DFT results

formula  space group  system  functional  remark  result  observed
Au3Ag5V2  #38  -  HSE06  doubtful: the cells may be in different spin or electronic states, so their differences needn't come from the stated change  density of states within about 0.4 eV of the Fermi level 0.262 states/eV per atom  -
Zn3PbTeSe2S  #6  -  r2SCAN50  -  volume 25.9 Å³ per atom  -
Bi2BeCs4  #166  -  r2SCAN  -  hole mass (harmonic mean over directions) 1.367 m_e  -
MgZn4S3Te2  Imm2  -  PBEsol  -  theoretical smallest direct gap 1.065 eV  -
AlLiC  #216  -  TM  -  volume 9.6 Å³ per atom  -
Zn4Mn  #229  -  TPSS  not the ground state  magnetic moment 0.00 μB per atom  -
La3N2S  #164  -  HSE06  -  theoretical band gap 0.00 eV  -
InTi4C2S  #187  -  r2SCAN  -  density of states within about 0.2 eV of the Fermi level 0.264 states/eV per atom  -
Si4CGe3  #156  -  PET-OMAD-S (machine-learned potential)  -  lowest optical phonon at the zone centre (negative if imaginary) 52.26 cm⁻¹  -
Na2KP  #59  +0.75% biaxial strain parallel to (001)  PBEsol  -  energy relative to the unstrained cell 0.306 meV/atom; mean in-plane stress, positive in tension 0.237 GPa  -
ZrAuGa  P63mc  -  PBEsol  -  lowest optical phonon at the zone centre (negative if imaginary) 84.58 cm⁻¹; resistivity from phonons at 300 K (in the basal plane) 36.98 μΩ cm; resistivity from phonons at 300 K (along c) 60.75 μΩ cm; electron-phonon coupling constant λ 0.237; electrons' mean free path at 300 K 10.84 nm  -
MoV2  #139  -  vdW-DF-cx  -  density of states within about 0.2 eV of the Fermi level 1.187 states/eV per atom; mean Fermi velocity 3.992 10⁵ m/s  -
AlHgZnKS4  #5  -  r2SCAN+D3(BJ)+SOC  -  volume 23.1 Å³ per atom  -
ZnLiCsS2  #119  -  PBEsol  without LO-TO splitting  highest zone-center phonon 416 cm⁻¹  -
Ga2InBP4  #160  +1% biaxial strain parallel to (0001)  PBEsol  -  lowest optical phonon at the zone centre (negative if imaginary) 50.54 cm⁻¹  -
LaIrNi  Imma  -  MACE-MPA-0 (machine-learned potential)  -  volume 18.0 Å³ per atom  -
RhLi3O4  #65  -  HSE06  not the ground state  theoretical band gap 1.73 eV  -
Al6Ga3ZrHf2  #69  under 4 GPa  LDA  -  density of states within about 0.4 eV of the Fermi level 0.311 states/eV per atom  -
Sn3As4  I-43d  -  PBEsol  without LO-TO splitting  highest zone-center phonon 221 cm⁻¹  -
PdSe2Br6  #2  -  MACE-MPA-0+D3(BJ) (machine-learned potential)  without LO-TO splitting  highest zone-center phonon 265 cm⁻¹  -
Fe2SrBaC6  #225  -  r2SCAN  doubtful  formation energy 1.37 eV per atom  -
Al2Sc6CO  #225  -  HSEsol  without LO-TO splitting  highest zone-center phonon 586 cm⁻¹  -
Na3InI5Cl  P1  -  r2SCAN  -  highest zone-centre vibration of the computed cell 189.5 cm⁻¹; energy of mixing from Na3InCl6 and Na3InI6 in the R-3 structure 9.029 meV/atom  -
stannite copper zinc germanium selenide  #121  -1.2% [100] uniaxial strain  HSE06  -  volume 22.0 Å³ per atom  unstrained Cu2ZnGeSe4 (I-42m): volume = 21.73 Å³/atom (diffraction)
WK2O2F4  #12  -  optB88-vdW  -  volume 15.2 Å³ per atom  -
InLaAgSr  #99  keeping the SrMgLaIn lattice  LAK  -  density of states within about 0.2 eV of the Fermi level 0.771 states/eV per atom  -
Zn3Cd2S2Se3  #44  -1.5% [010] uniaxial strain  r2SCAN  -  energy relative to the unstrained cell 1.149 meV/atom; uniaxial stress, positive in tension -1.043 GPa  -
GaAcLi2Se3S  #8  -  r2SCAN  -  formation energy -1.57 eV per atom  -
Ag4PdCa  #216  -  rSCAN  -  theoretical band gap 0.00 eV  -
TiWRuC  P-6m2  -  r2SCAN  -  density of states within about 0.2 eV of the Fermi level 0.483 states/eV per atom  -
In2Ga3P4Sb  #8  -  HSE06  -  volume 23.9 Å³ per atom  -
AlGa3N4  #215  ε_biax = +2.4% in the (001) plane, all other strains zero  r2SCAN  -  energy relative to the unstrained cell 17.01 meV/atom; mean in-plane stress, positive in tension 9.709 GPa  -